Computed values

Formula  Symmetry  Case  Theory  Remark  Result  observed
HfCuNaSe3  Pnma, #62  -  r2SCAN+rVV10  -  density 6.41 g/cm³; formation energy ΔEcp relative to the most competing phases -20 meV per atom; crystal binding energy relative to isolated atoms 4.57 eV/atom  -
Y2Os3B5  C2  -  GGA-PBE  -  density 9.66 g/cm³; formation energy ΔEcp relative to the most competing phases 29 meV per atom; crystal binding energy relative to isolated atoms 6.98 eV/atom; N(EF) 0.33 per eV per atom  -
CrCs3F5  P4/mbm, #127  -  r2SCAN+U  -  density 4.60 g/cm³; formation energy ΔEcp relative to the most competing phases 41 meV per atom  -
Co4YB4  P42/nmc, #137  -  r²SCAN  -  shear modulus G 113 GPa; E 293 GPa  -
NaRbO2  Pmmn, #59  -  r²SCAN  the crystal is unstable  O2 release energy 1.16 eV per molecule  -
Co8K14O23  C2/m, #12  -  r2SCAN+U  -  total magnetic moment per atom 0.00 μB/atom  -
Fe2KAs2  I4/mmm, #139  -  GGA-PBE  -  calculated VBM–CBM gap 0.00 eV  band gap 0 eV (a metal, no gap)
cubic inverse perovskite Ba3SbN  -  -  HSE  -  calculated VBM–CBM gap 0.49 eV  -
Ni6MnGe  Fm-3m, #225  -  r2SCAN+rVV10  -  density 9.05 g/cm³; formation energy ΔEcp relative to the most competing phases 27 meV per atom; crystal binding energy relative to isolated atoms 4.83 eV/atom; N(EF) 0.53 per eV per atom  -
FeMnRbS3  C2221, #20  -  r²SCAN  -  formation energy per atom -1.05 eV/atom  -
CaVOS2  P-1  -  a test of r2SCAN's magnetic order (no splitting calculated)  -  average altermagnetic spin splitting (HSE06) 0.000 eV  -
ZnAg2Lu  Fm-3m, #225  -  r²SCAN  -  formation energy ΔEcp relative to the most competing phases 83 meV per atom  -
rock-salt PrAs  -  -  GGA-PBE  -  density 6.35 g/cm³; formation energy ΔEcp relative to the most competing phases -323 meV per atom; N(EF) 0.11 per eV per atom  density 6.606 g/cm³ (NaCl type)
Nb2SiTe4  P21/c, #14  -  GGA-PBE  -  V/N 29.0 Å³ per atom  -
CoIBr  I212121, #24  -  PBE0  -  calculated VBM–CBM gap 4.30 eV  -
BaZn2Sb2  Pnma  -  HSE  -  calculated minimum direct energy gap 0.27 eV  -
Cd2P3I  C2/c, #15  -  GGA-PBE  -  total magnetic moment per atom 0.00 μB/atom  -
GdMg4Au4  I4/mmm  -  r²SCAN  -  total magnetic moment per atom 0.00 μB/atom  -
WTe2  P63mc, #186  -  r2SCAN+D4  -  total magnetic moment per atom 0.00 μB/atom  -
VTiRb2F11  I4mm, #107  ISPIN = 1  r²SCAN  -  V/N 18.1 Å³ per atom  -
RuNaO2F2  I41md, #109  -  r²SCAN  -  largest atomic magnetic moment 1.19 Bohr magnetons; magnetization 0.00 T; min(E_non-FM) − EFM -178 meV per magnetic atom  -
Bi2CuMn2  P-6m2, #187  -  r²SCAN  -  total magnetic moment per atom 1.61 μB/atom  -
Ca2Rb3Br6F  I4/mmm, #139  -  r2SCAN+rVV10  -  density 3.35 g/cm³; formation energy ΔEcp relative to the most competing phases 54 meV per atom; crystal binding energy relative to isolated atoms 3.76 eV/atom  -
rock-salt CdS  -  -  HSE06 with spin-orbit coupling  -  Eg,dir − Eg (HSE06+SOC) 1.60 eV; decrease in the HSE06 bandgap on including SOC 0.01 eV  -
Li3Sb  Fm-3m, #225  -  HSE  -  calculated minimum direct energy gap 3.11 eV  Li3Sb (Fm-3m): smallest direct gap 3.1 eV (film, optical)
Mn4AsCl5  C2/m, #12  element: Mn  PBEsol+U+V (U and V by linear response)  -  largest magnetic moment on any atom calculated with PBEsol+U+V 4.49 Bohr magnetons  -
LuPbO2Cl  P21/m, #11  -  r²SCAN  -  formation energy per atom -2.56 eV/atom  -
LiBC2N4  I-42d, #122  -  r2SCAN+rVV10  -  density 1.95 g/cm³; formation energy ΔEcp relative to the most competing phases 200 meV per atom; crystal binding energy relative to isolated atoms 5.72 eV/atom  -
MnVP  Pnma, #62  transition: Néel  PBE disordered spins, mean field  -  mean-field Néel temperature T_N from disordered spin configurations 523 K  -
LuNaO2  I41/amd, #141  -  HSE  -  total magnetic moment per atom 0.00 μB/atom  -
TaRbF6  Fm-3m, #225  -  HSE  -  total magnetic moment per atom 0.00 μB/atom  -
Co2Gd2Ba4O11  C2, #5  -  r²SCAN  -  density 6.04 g/cm³; crystal binding energy relative to isolated atoms 5.63 eV/atom  -